{"compound": "Ca2Co2Cu", "space_group": "No. 71", "system": "collinear up-up-down state", "method": "PBEsol", "density of states within about 0.4 eV of the Fermi energy [states/eV per atom]": 1.024, "spin polarisation in the vicinity of the Fermi level [%]": -12.23, "largest local magnetic moment (spin contribution) [μ_B]": 0.979, "ΔE with respect to the parallel-spin start [meV per Co atom]": -7.137}
{"compound": "RuNi3Al4", "space_group": "No. 123", "method": "PBEsol", "E_form [eV/atom]": -0.69}
{"compound": "Fe5Ga2Al", "space_group": "No. 139", "system": "ferromagnetic order", "method": "PBEsol", "lattice parameter a [angstrom]": 4.070, "c-axis lattice parameter [angstrom]": 11.10, "density ρ [g cm⁻³]": 8.053, "⟨dNN⟩ [angstrom]": 2.448}
{"compound": "Ru4Co2PdNi", "space_group": "No. 38", "method": "PBEsol", "cell volume per atom [Å^3/atom]": 12.4}
{"compound": "CaAu4Sb2", "space_group": "R-3m", "method": "SOGGA", "cell volume per atom [Å^3/atom]": 21.0}
{"compound": "Mg2Cu3ZnS6", "space_group": "No. 10", "method": "r2SCAN", "density ρ [g cm⁻³]": 4.282, "⟨dNN⟩ [angstrom]": 2.389, "lattice parameter a [angstrom]": 6.231, "cell parameter along the b axis [angstrom]": 3.527, "c-axis lattice parameter [angstrom]": 8.774, "conventional unit cell angle β [deg]": 91.48}
{"compound": "TaPbSe2", "space_group": "No. 194", "method": "BEEF-vdW", "E_form [eV/atom]": -0.62}
{"compound": "Cd4PbS5", "space_group": "No. 160", "method": "PBEsol", "E_form [eV/atom]": -0.54}
{"compound": "Pt2Co3Si4", "space_group": "P3m1", "method": "PET-OMat-S (machine-learned potential)", "remark": "without LO-TO splitting", "top zone-centre optical mode [cm⁻¹]": 379}
{"compound": "Pb2Sc2O5", "space_group": "No. 12", "method": "PBEsol", "remark": "doubtful", "electron effective mass m* [mₑ]": 0.84}
{"compound": "Sc2STe2", "space_group": "R-3m", "system": "-0.8% biaxial strain in the (0001) plane", "method": "HSE06", "remark": "doubtful", "calculated Eg [eV]": 0.35}
{"compound": "ordered Zr0.5Ti0.5Te3", "space_group": "No. 2", "method": "HSE06+D3(BJ)", "E_form [eV/atom]": -0.74}
{"compound": "InGaAl5P7", "space_group": "No. 160", "system": "biaxially strained by +1% in the (0001) plane", "method": "HSE06", "calculated Eg [eV]": 1.89}
{"compound": "UCu2P2", "space_group": "P-3m1", "method": "AM05", "density of states within about 0.2 eV of the Fermi energy [states/eV per atom]": 0.981, "spin polarisation in the vicinity of the Fermi level [%]": 98.24, "largest local magnetic moment (spin contribution) [μ_B]": 1.890, "measured": "ordered moment 2 μB (for U)"}
{"compound": "Ba2CrNbO6", "space_group": "No. 225", "system": "under uniaxial strain of +0.8% in the [111] direction", "method": "PBEsol", "remark": "not the ground state", "lattice parameter a [angstrom]": 7.998, "density ρ [g cm⁻³]": 6.693, "⟨dNN⟩ [angstrom]": 2.163, "minimum first-shell distance around Ba [angstrom]": 2.818, "longest Ba bond length in the first coordination shell [angstrom]": 2.839, "strain averaged over the two transverse directions [%]": -0.193, "measured": "unstrained Ba2CrNbO6 (Fm-3m): a = 8.055 Å (powder, Rietveld refinement)"}
{"compound": "CaZnAsH", "space_group": "No. 166", "method": "PBEsol", "cell volume per atom [Å^3/atom]": 17.4}